Calculated properties

According to LDA, 1T-TiTe₂ (+3% biaxial strain in the (0001) plane) (remark: without LO-TO splitting) has a highest-frequency Γ mode without LO–TO splitting of 269 cm^-1. According to optB88-vdW, cubic ordered Rb₀.₅K₀.₅Au (space group Fm-3m, #225) (at 2 GPa) (remark: without LO-TO splitting) has a highest-frequency Γ mode without LO–TO splitting of 152 cm^-1. At the PBE level, orthorhombic ordered Zr₀.₅Ti₀.₅Si (space group Pmmm, #47) (remark: without LO-TO splitting) shows a highest-frequency Γ mode without LO–TO splitting of 364 cm^-1. According to PET-MAD-S 1.6 (machine-learned potential), rhombohedral CdTiPAs (space group R3m, #160) (+1% biaxial strain in the (0001) plane) (remark: without LO-TO splitting) has a highest-frequency Γ mode without LO–TO splitting of 423 cm^-1. At the PBEsol level, tetragonal Mg₂CdZnO₄ (space group P4/mmm, #123) (+1.5% biaxial strain in the (001) plane) (remark: without LO-TO splitting) shows a highest-frequency Γ mode without LO–TO splitting of 585 cm^-1. At the PBE level, CuAu-ordered GaP₀.₅As₀.₅ (-1% biaxial strain in the (100) plane) (remark: without LO-TO splitting) shows a highest-frequency Γ mode without LO–TO splitting of 340 cm^-1. At the PBE+D3(BJ) level, tetragonal AgInTe₂ (space group P-4m2, #115) (remark: without LO-TO splitting) shows a highest-frequency Γ mode without LO–TO splitting of 172 cm^-1. As measured, AgInTe2 (I-42d) has a highest zone-centre phonon of 168 cm⁻¹ (far-infrared reflectivity). According to MACE-MPA-0 (machine-learned potential), orthorhombic ScTaGa₂ (space group Pmmm, #47) (remark: without LO-TO splitting) has a highest-frequency Γ mode without LO–TO splitting of 217 cm^-1. At the AM05 level, rhombohedral MgSiN₂ (space group R3m, #160) (remark: without LO-TO splitting) shows a highest-frequency Γ mode without LO–TO splitting of 1045 cm^-1. As measured, MgSiN2 (wurtzite-derived orthorhombic, Pna21) has a highest zone-centre phonon of 1026 cm⁻¹ (powder, Raman). According to r2SCAN, tetragonal WO₃ (space group P-42₁m, #113) (+1% uniaxial strain along [110]) (remark: without LO-TO splitting) has a highest-frequency Γ mode without LO–TO splitting of 1053 cm^-1. At the SevenNet-0 (machine-learned potential) level, cubic K₂ZnZrS₄ (space group F-43m, #216) (remark: without LO-TO splitting) shows a highest-frequency Γ mode without LO–TO splitting of 457 cm^-1. According to PBEsol, tetragonal PbSrTi₂O₆ (space group P4/mmm, #123) (on the lattice of BaSrTi2O6) (remark: without LO-TO splitting) has a highest-frequency Γ mode without LO–TO splitting of 747 cm^-1. At the MACE-MPA-0 (machine-learned potential) level, rhombohedral LaCr₂BO₆ (space group R32, #155) (remark: not the ground state; without LO-TO splitting) shows a highest-frequency Γ mode without LO–TO splitting of 974 cm^-1. At the PBEsol level, rorisite (CaFCl) (space group P4/nmm, #129) (at 2.5 GPa) (remark: without LO-TO splitting) shows a highest-frequency Γ mode without LO–TO splitting of 352 cm^-1. At the PBEsol level, cubic ScN (space group Fm-3m, #225) (on the lattice of TiN) (remark: doubtful; without LO-TO splitting) shows a highest-frequency Γ mode without LO–TO splitting of 478 cm^-1. As measured, ScN (Fm-3m) has a highest zone-centre phonon of 340.7 cm⁻¹ (film, spectroscopic ellipsometry). According to PBE+D3(BJ), MgBrI (space group P3m1) (-0.8% uniaxial strain along [11-20]) (remark: without LO-TO splitting) has a highest-frequency Γ mode without LO–TO splitting of 281 cm^-1. At the PET-OMat-S (machine-learned potential) level, NbW2PdSi5 (space group Cm) (remark: without LO-TO splitting) shows a highest-frequency Γ mode without LO–TO splitting of 401 cm^-1. At the MACE-MPA-0 (machine-learned potential) level, orthorhombic MoSnSe₄ (space group Imma, #74) (remark: without LO-TO splitting) shows a highest-frequency Γ mode without LO–TO splitting of 189 cm^-1. According to PET-OMat-S (machine-learned potential), tetragonal In₂AlSbAs₂ (space group I-4m2, #119) (-3% biaxial strain in the (001) plane) (remark: without LO-TO splitting) has a highest-frequency Γ mode without LO–TO splitting of 335 cm^-1. At the MEAM (force field) level, B1 AlN (+2% uniaxial strain along [111], other dimensions held) (remark: without LO-TO splitting) shows a highest-frequency Γ mode without LO–TO splitting of 418 cm^-1. Experimentally, AlN (F-43m) has a highest zone-centre phonon of 646 cm⁻¹ (film, infrared spectroscopic ellipsometry). At the PBEsol level, tetragonal ordered Hf₀.₅Zr₀.₅O₂ (space group P-4m2, #115) (remark: without LO-TO splitting) shows a highest-frequency Γ mode without LO–TO splitting of 656 cm^-1. At the PBEsol level, cubic ZrCoBi (space group F-43m, #216) (-1.5% uniaxial strain along [001]) (remark: without LO-TO splitting) shows a highest-frequency Γ mode without LO–TO splitting of 229 cm^-1. At the PBE level, M'-GdTaO₄ (remark: without LO-TO splitting) shows a highest-frequency Γ mode without LO–TO splitting of 777 cm^-1. At the PBEsol level, rhombohedral Ti₂CSi (space group R-3m, #166) (remark: without LO-TO splitting) shows a highest-frequency Γ mode without LO–TO splitting of 652 cm^-1. According to Stillinger-Weber (force field), monoclinic Cd₄SSe₂Te (space group Pm, #6) (remark: without LO-TO splitting) has a highest-frequency Γ mode without LO–TO splitting of 343 cm^-1. At the SevenNet-0 (machine-learned potential) level, Ge5Si (space group Imm2) (-0.5% biaxial strain in the (001) plane) (remark: without LO-TO splitting) shows a highest-frequency Γ mode without LO–TO splitting of 307 cm^-1. According to PBEsol, tetragonal WSiC₂ (space group P-4m2, #115) (remark: without LO-TO splitting) has a highest-frequency Γ mode without LO–TO splitting of 720 cm^-1. At the PBE level, ScLaAl2O6 (space group P-3m1) (remark: without LO-TO splitting) shows a highest-frequency Γ mode without LO–TO splitting of 821 cm^-1. At the MACE-MPA-0 (machine-learned potential) level, Cd2Zn2S3Te (space group P3m1) (remark: without LO-TO splitting) shows a highest-frequency Γ mode without LO–TO splitting of 296 cm^-1. At the PBEsol level, NbCrSi (space group P3m1) (remark: without LO-TO splitting) shows a highest-frequency Γ mode without LO–TO splitting of 393 cm^-1. At the PBE level, trigonal InBNP (space group P3m1, #156) (remark: without LO-TO splitting) shows a highest-frequency Γ mode without LO–TO splitting of 906 cm^-1. According to PBE+D3, 1T-SnSe2 (space group P-3m1) (+1.5% uniaxial strain along [11-20], other dimensions held) (remark: without LO-TO splitting) has a highest-frequency Γ mode without LO–TO splitting of 235 cm^-1.